First-principles data

r2SCAN+rVV10 gives BaAgSn2S6 (space group C2/c, #15) (remark: elastically unstable) an elastic constant C11 of 70.7 GPa, an elastic constant C12 of 38.9 GPa, an elastic constant C13 of 26.9 GPa, an elastic constant C22 of 70.9 GPa, an elastic constant C23 of 22.0 GPa and an elastic constant C33 of 61.0 GPa.
r2SCAN+rVV10 gives Y6SiTe3S2 (space group C2/m, #12) an elastic constant C46 of 23.1 GPa.
r2SCAN meta-GGA predicts that Nb2V5W4 (space group P-1, #2) has an elastic constant C44 of 58.4 GPa, an elastic constant C55 of 87.0 GPa, an elastic constant C66 of 82.2 GPa, an elastic constant C14 of 0.0 GPa, an elastic constant C15 of 0.5 GPa and an elastic constant C16 of 5.5 GPa.
r2SCAN meta-GGA predicts that V6AlAs (space group Pm-3, #200) has an elastic constant C11 of 290 GPa, an elastic constant C12 of 134 GPa and an elastic constant C44 of 56.2 GPa.
r2SCAN+rVV10 gives C3H14FInN2O6P2 (space group P-1, #2) an elastic constant C44 of 14.3 GPa, an elastic constant C55 of 20.2 GPa, an elastic constant C66 of 16.1 GPa, an elastic constant C14 of -1.8 GPa, an elastic constant C15 of -9.0 GPa and an elastic constant C16 of -6.7 GPa.
r2SCAN+U gives NiPdTeO6 (space group P42nm) an elastic constant C11 of 229 GPa, an elastic constant C12 of 204 GPa, an elastic constant C13 of 133 GPa, an elastic constant C33 of 438 GPa, an elastic constant C44 of 104 GPa and an elastic constant C66 of 190 GPa.
r2SCAN meta-GGA predicts that α-BaZrF6 has an elastic constant C11 of 71.3 GPa, an elastic constant C12 of 41.1 GPa, an elastic constant C13 of 41.5 GPa, an elastic constant C22 of 61.0 GPa, an elastic constant C23 of 51.2 GPa and an elastic constant C33 of 86.5 GPa.
r2SCAN meta-GGA predicts that rutile SnO2 (space group P42/mnm) has an elastic constant C11 of 254 GPa, an elastic constant C12 of 174 GPa, an elastic constant C13 of 152 GPa, an elastic constant C33 of 438 GPa, an elastic constant C44 of 99.6 GPa and an elastic constant C66 of 205 GPa. Measurements on SnO2 (P42/mnm) find a C11 of 261.7 GPa (cassiterite (rutile structure), 298 K), a C12 of 177 GPa (single crystal, ultrasonic pulse superposition), a C13 of 155.5 GPa (single crystal), a C33 of 449.6 GPa (cassiterite (rutile structure), 298 K), a C44 of 103.1 GPa (cassiterite (rutile structure), 298 K) and a C66 of 207.4 GPa (single crystal).